Simulation summary

MACE-MPA-0 (machine-learned potential) run on zirconium diselenide in C2/m, No. 12 finished: volume per atom = 22.1 A^3/atom
r2SCAN+rVV10 run on SSe3Sn4Te4 in Cm, No. 8 finished: volume per atom = 29.2 A^3/atom
CHGNet 0.3.0 (machine-learned potential) run on A15 tungsten finished: volume per atom = 16.5 A^3/atom; vs measured: volume = 16.42 Å³/atom (diffraction)
SevenNet-0 (machine-learned potential) run on InPd2RhSn2Y3 in Amm2, No. 38 (remark: doubtful: it relaxed to a cell whose proportions differ from the given one's by over 8%) finished: volume per atom = 22.0 A^3/atom
GGA-PBEsol run on IrNi5Rh2 in I4/mmm, No. 139 finished: volume per atom = 11.8 A^3/atom
GGA-PBEsol run on CrRu3 in P6_3/mmc, No. 194 finished: volume per atom = 12.9 A^3/atom
r2SCAN meta-GGA run on AlNbTiW in F-43m, No. 216 finished: volume per atom = 16.4 A^3/atom
r2SCAN meta-GGA run on Al8CoPt2Ru5 in I4/mmm, No. 139 finished: volume per atom = 13.3 A^3/atom
SevenNet-l3i5 (machine-learned potential) run on Ca6O2SiSn in Fm-3m, No. 225 finished: volume per atom = 21.9 A^3/atom
HSE06 hybrid DFT run on AsAuBiPdSr in P4/nmm, No. 129 finished: volume per atom = 24.0 A^3/atom
HISS run on Ga2PdSiSr in C2, No. 5 finished: volume per atom = 19.3 A^3/atom
r2SCAN meta-GGA run on InGaSb2 in P4/mmm finished: volume per atom = 26.1 A^3/atom
r2SCAN meta-GGA run on As2CuZr6 in P-62m, No. 189 finished: volume per atom = 19.8 A^3/atom
r2SCAN+D3(BJ)-ATM run on NSc6Sn2 in Fm-3m, No. 225 finished: volume per atom = 19.8 A^3/atom
r2SCAN meta-GGA run on As3Sc4Se in Pm-3m, No. 221 finished: volume per atom = 20.4 A^3/atom
HSE06 hybrid DFT run on Ba2PdPH in P21/m finished: volume per atom = 25.6 A^3/atom
r2SCAN meta-GGA run on Ga4Pt2Y3 in C2/m, No. 12 finished: volume per atom = 20.0 A^3/atom
GGA-PBEsol run on Pd2SnP in Pnma finished: volume per atom = 17.4 A^3/atom
SevenNet-0 (machine-learned potential) run on SrTiNiAs2 in I-4m2 finished: volume per atom = 20.4 A^3/atom
GGA-PBEsol run on CrMnPt6 in P4/mmm, No. 123 finished: volume per atom = 14.4 A^3/atom
MS-PBEl run on O6RuSr2Ti in Fm-3m, No. 225 finished: volume per atom = 12.3 A^3/atom
r2SCAN+D3(BJ) run on AsF5ORb2 in I4mm, No. 107 finished: volume per atom = 17.0 A^3/atom
SG4 run on HLi2PS4 in P1, No. 1 finished: volume per atom = 18.2 A^3/atom
rVV10 run on Pt4SSe5Te2 in P1, No. 1 finished: volume per atom = 22.7 A^3/atom